DFT results

Crystal  Symmetry  System  Theory  Remark  Result  experimental value
HfTaSi3Ge  Cm  -  r²SCAN  -  average nearest-neighbor distance at the 10-coordinate Ta site 2.737 Å  -
TaVC₂  P6̄, hexagonal  at 15 GPa  r²SCAN  doubtful: the average over energy may be far from the value at the Fermi level itself, and can even change the other way  N(E) within ~0.4 eV of E_F 0.387 states/eV per atom  -
Mo₂W₂S₃Se₅  P3m1, trigonal  at 8 GPa  HSE06@PBE  -  theoretical energy band gap 0.68 eV  -
Ga₂InScO₆  R3, rhombohedral  -0.75% biaxial strain in the (0001) plane  PBE  -  atomic volume 11.2 Å^3/atom  -
SnHgN₂  R3m, rhombohedral  +2.4% uniaxial strain along [11-20], other dimensions held  PET-MAD-S 1.6 (machine-learned potential)  -  strain energy 4.265 meV/atom; uniaxial stress (+ tensile, − compressive) 3.415 GPa  -
wurtzite GaP  P63mc  -  PBEsol  -  mass density 4.163 g/cc; ⟨d_NN⟩ 2.352 Å; lattice constant a 3.832 Å; cell parameter along the c axis 6.316 Å; average nearest-neighbor distance at the 4-coordinate Ga site 2.354 Å  GaP (P63mc): a = 3.839, c = 6.34 Å (nanostructure, powder X-ray diffraction); GaP (zinc blende, F-43m): density 4.138 g/cm³
TiTaSi₂  Cmmm, orthorhombic  -  PBEsol  without LO-TO splitting  highest optical phonon frequency at Γ 381 cm⁻¹  -
stannic sulfide  -  2D sheet, +1.5% biaxial strain in its plane  LDA  -  electron affinity χ 5.48 eV  -
Bi₃AsSe₃  R3m, rhombohedral  on the lattice of Tl3AsSe3  SCAN  -  theoretical smallest direct gap 0.942 eV  -
BiAg₂Ni₆Sb  Pmm2, orthorhombic  -  SCAN  doubtful: it includes the strain energy of another functional's geometry  E_f 0.29 eV/atom  -
ZnLi₃  I4/mmm, tetragonal  -  PET-MAD-S 1.6 (machine-learned potential)  -  E_f -0.09 eV/atom  -
Hf₂SrCaO₆  P4/mmm, tetragonal  at 12 GPa  SevenNet-l3i5 (machine-learned potential)  -  atomic volume 13.2 Å^3/atom  -
Al₈Ni₂PtRu  C2, monoclinic  -  PBE  -  mass density 5.706 g/cc; ⟨d_NN⟩ 2.532 Å; lattice constant a 7.859 Å; unit cell dimension b 5.978 Å; cell parameter along the c axis 7.866 Å; angle β between the conventional lattice vectors a and c 97.59 °  -
cubic zirconium oxide sulfide  -  -  MACE-MPA-0 (machine-learned potential)  -  E_f -2.55 eV/atom  -
BTaO4  I41/amd  -  PBEsol  -  E_f -2.83 eV/atom  -
Mg₃Se₂S  Imm2, orthorhombic  -  r²SCAN  -  theoretical smallest direct gap 3.328 eV  -
hafnium zirconate  P4̄m2, tetragonal  +2.25% shear strain between [110] and [001]  AM05  -  electron effective mass m* 0.82 m₀  -
L12 SnPt₃  Pm3̄m, cubic  at 4 GPa  r²SCAN  -  atomic volume 16.1 Å^3/atom  SnPt3 (Pm-3m) at ambient pressure: volume 16.00 Å³/atom (diffraction)
In₂Ni  Fm3̄m, cubic  -  PBEsol  -  atomic volume 19.2 Å^3/atom  -
LiScF4  R-3m  on the lattice of LiGaF4  SevenNet-0 (machine-learned potential)  -  min. optical phonon freq. at Γ (imag. as negative) 44.90 cm⁻¹  -
B1 aluminium nitride  -  -  r²SCAN  -  Voigt–Reuss–Hill shear modulus 243.5 GPa; E_VRH 565.5 GPa; second-order elastic constant C11 475.1 GPa; second-order elastic constant C12 179.7 GPa; second-order elastic constant C44 340.5 GPa  AlN (P63mc): shear modulus 127 GPa (typical polycrystalline ceramic, density 3.23 g/cm3), Young's modulus 330 GPa (substrate ceramic)
AlTaZrC  P3m1, trigonal  -  PBE  doubtful  ΔE relative to the P3̄m1 configuration -14.55 meV/atom  -
PbGeSTe  R3m, rhombohedral  -  PBEsol  -  harmonic mean of the directional hole effective masses 0.120 m₀; Voigt–Reuss–Hill shear modulus 24.90 GPa; E_VRH 62.41 GPa; second-order elastic constant C11 86.51 GPa; second-order elastic constant C12 25.56 GPa  -
ZrGeO4  Pmn21  -  PBE  -  shear sound speed (polycrystalline) 4.265 km/s; elastic Debye temperature θ_D 628.4 K  -